Calculated properties

crystal & space group & case & functional & remark & result & measured \\
\hline
Y$_2$InN$_3$ & P$\bar{3}$m1, No. 164 & -1% uniaxial strain along [0001] & GLLB-SC & - & calculated E$_g$ (direct) 2.355 eV & - \\
MgZn$_2$Se$_3$ & P3m1, No. 156 & - & LDA & - & average electron effective mass 0.11 m_e & - \\
Gd2La3Ir2 & C2/c & - & PBE+U & - & unit cell dimension a 16.74 Å; b lattice parameter 6.725 Å; c-axis length 7.398 Å; lattice angle β of the conventional cell 96.60 ° & - \\
MgCo$_6$Ge$_6$ & P6/mmm, No. 191 & +3% biaxial strain in the (0001) plane & PBEsol & - & V/N 13.3 Å3/atom & unstrained MgCo6Ge6 (P6/mmm): volume 13.27 Å³/atom (diffraction) \\
NiAsO$_3$ & R3c, No. 161 & - & MS2 & not the ground state & density of states N(E) averaged over approximately E$_F$ ± 0.4 eV 0.211 states/eV per atom; spin polarization around the Fermi energy 6.00 %; maximum site-projected spin moment 1.669 μ_B & - \\
HfSi & Cmmm, No. 65 & - & revPBE & - & V/N 18.1 Å3/atom & HfSi (Pnma): volume 16.97 Å³/atom (diffraction) \\
Hg$_2$CdTe$_3$ & C2, No. 5 & - & PBE & - & unit cell dimension a 7.934 Å; b lattice parameter 4.869 Å; c-axis length 10.52 Å; ρ 7.347 g/cc; mean distance to the closest neighbouring atom 2.751 Å; lattice angle β of the conventional cell 94.16 ° & - \\
PtPd$_2$NiSi$_4$ & Pm, No. 6 & +3% uniaxial strain along [010] & PBEsol & doubtful & E(ε) − E(0) 3.959 meV/atom & - \\
wurtzite AlN & P6$_3$mc, No. 186 & -4.5% uniaxial strain along [11-20] & r²SCAN & - & direction-averaged hole mass m$_h$ (harmonic mean) 0.814 m_e & - \\
15R-ZnS & - & - & PBEsol & - & calculated E$_g$ (direct) 1.887 eV & ZnS (zincblende, F-43m): band gap 3.66 eV (300 K, direct) \\
indium gallium aluminum phosphide (InGaAl2P4) & Pm & uniaxial strain ε = +1.5% along [010] & HSE06@PBE & - & calculated E$_g$ (direct) 2.178 eV & - \\
LaMn$_4$Al$_8$ & I4/mmm, No. 139 & -1.5% biaxial strain in the (001) plane & PBEsol & - & net magnetization 0.63 μB per atom & - \\
NaNbO3 & Amm2 & - & GW (G0W0@PBE) & - & calculated E$_g$ (direct) 4.371 eV & NaNbO3 (Pbcm): smallest direct gap 4.45 eV (295 K, spectroscopic ellipsometry) \\
Ruddlesden–Popper Li$_2$SrTa$_2$O$_7$ & I4/mmm, No. 139 & +3% uniaxial strain along [001] & PBEsol & - & calculated band-gap energy 2.10 eV & unstrained Li2SrTa2O7 (I4/mmm): band gap 3.9 eV (powder, diffuse reflectance) \\
SnSi$_3$ & Fmm2, No. 42 & +3% uniaxial strain along [001], other dimensions held & SCAN & doubtful: the gap is so narrow that the bands may be crossed or inverted & calculated E$_g$ (direct) 0.583 eV & - \\
Cs$_3$TaNb$_2$O$_9$ & Cmmm, No. 65 & - & HSE06@PBE & - & calculated E$_g$ (direct) 3.176 eV & - \\